| compound | space group | system | functional | remark | work function Φ [eV] | measured |
|---|---|---|---|---|---|---|
| Al3Ta | I4/mmm | (103) surface, outer planes as cut: Al/Al/Al/Ta at depths of 0.0/0.6/1.1/1.7 Å, axes: 3.8 × 3.8 × 8.6 Å | optB88-vdW//rev-vdW-DF2 | not checked against measurements | 4.03 | Al3Ta (phase not stated): work function = 3 eV (1500 K, approximate) |
| tungsten(110) | Im3̄m, No. 229 | no reconstruction | LDA on rescaled PBEsol geometries | not checked against measurements | 5.06 | work function = 5.22 eV (bcc, (110) face) |